Calculated properties

| Formula | Symmetry | System | Method | Remark | Result | observed |
|---|---|---|---|---|---|---|
| CoPdNi intermetallic | P3m1, No. 156 | - | DFT-PBE | doubtful: it includes the strain energy of another functional's geometry | formation energy per atom 0.09 eV per atom | - |
| Zn3CdCl8 | R-3m | - | DFT (LDA) | - | lowest zone-centre optic mode frequency (negative when imaginary) 53.92 cm-1 | - |
| HfSnSe4 | I41/a | (001) surface, 13.7 Å film | DFT (LDA) | - | electron work function 5.95 eV | - |
| alpha-ZrSi | Pnma, No. 62 | neutral missing Si atom, 32-atom cell | DFT-PBEsol | - | density of states within about 0.4 eV of the Fermi energy 0.451 states/eV per atom | - |
| Sc2ZnSnO6 | R3 | N substituting for O (site 2 of 2), 16.7% N | DFT-r2SCAN | - | total spin moment per cell 1 μ_B; largest local magnetic moment (spin contribution) 0.557 μ_B | - |
| ordered Hf0.25Ti0.75Si2 | C222, No. 21 | - | DFT-PBE | - | average distance from Hf to its 10 nearest neighbors 2.757 angstrom | - |
| 2H-NbS2 | - | - | PBE+D3(BJ) | - | mean atomic volume 18.7 A^3/atom | - |
| zinc-blende AlAs | F-43m, No. 216 | - | DFT-PBE | - | εs 11.6 | static permittivity 10.06 (zincblende) |
| Bi2Te3 | R-3m | sheet, 2 layers | PBE+D3(BJ) | - | electron affinity (EA) 4.42 eV | Bi2Te3 (R-3m): electron affinity 5.2 eV |
| ordered WTe1.5S0.5 | - | ultrathin sheet | r²SCAN+rVV10 | - | VBM depth below vacuum 4.97 eV | - |
| rock-salt ZrN | Fm-3m, No. 225 | B substitutional on N, 1 in 16 | DFT-r2SCAN | doubtful | ΔE_sub 2.14 eV | - |
| calcium lanthanum aluminum oxide CaLaAlO4 | I4mm, No. 107 | - | MACE-MPA-0 (machine-learned potential) | - | mean atomic volume 12.3 A^3/atom | - |
| BeCoNiGe | F-43m | (110) surface, 7.7 Å film | DFT-PBE | - | density of states within about 0.2 eV of the Fermi energy 0.455 states/eV per atom; largest local magnetic moment (spin contribution) 0.000 μ_B | - |
| scandium copper indium oxide ScCu3In2O6 | C2/m, No. 12 | neutral H in an interstitial position, 36-atom cell | PBE0 | doubtful | computed largest energy gap near the Fermi level 2.340 eV | - |
| In4AlGaN6 | Cm | - | PET-OMat-S (machine-learned potential) | - | bulk modulus K 136 GPa | - |
| chalcopyrite MgSiAs2 (110) surface | - | 10.5 Å film | revPBE+D3(BJ) | doubtful: it includes the strain energy of another functional's geometry | specific surface energy 1.00 J/m² | - |
| TiTa3Mo4 intermetallic | Cmm2, No. 35 | - | DFT-PBEsol | - | length of lattice vector a 3.186 angstrom; unit-cell edge length b 4.575 angstrom; unit-cell parameter c 17.79 angstrom | - |
| delafossite RhCuO2 | R-3m, No. 166 | under +3% of biaxial strain in the (0001) plane | DFT-PBEsol | - | length of lattice vector a 3.163 angstrom; unit-cell parameter c 16.55 angstrom | unstrained RhCuO2 (R-3m): a = 3.082, c = 17.094 Å (powder X-ray diffraction at room temperature) |
| yttrium scandium nitride YSc2N3 | Immm, No. 71 | (001) surface plane, 9.8 Å film | DFT-r2SCAN | - | VBM depth below vacuum 3.75 eV | - |
| NbPSe | C2/m, No. 12 | - | DFT-PBEsol | doubtful: the average over energy may be far from the value at the Fermi level itself, and can even change the other way | density of states within about 0.4 eV of the Fermi energy 0.494 states/eV per atom | - |
| RuAl2 intermetallic | I4/mmm, No. 139 | (110) surface plane, 13.4 Å film | DFT-PBE | - | electron work function 4.39 eV | - |
| SnGe4STe4 | Cm | neutral Ge vacancy (site 3 of 4), 30-atom cell, from the pure elements | PET-OMat-S (machine-learned potential) | doubtful: it includes the strain energy of another functional's geometry | defect formation enthalpy ΔHf 0.49 eV | - |
| ScGeBiTe4 | R3m, No. 160 | ultrathin sheet, 1 layer | r²SCAN+rVV10 | - | energy of cleavage 0.38 J/m² | - |
| Al6C3N2 | R-3m, No. 166 | Si substitutional on N, 1 in 6 | DFT-PBE | doubtful | ΔE_sub 5.07 eV | - |